RbOs2O6 [Fd-3m]; vdW-DF-cx; lattice parameter a 10.135 Å [measured: a = 10.12 Å (beta-pyrochlore)]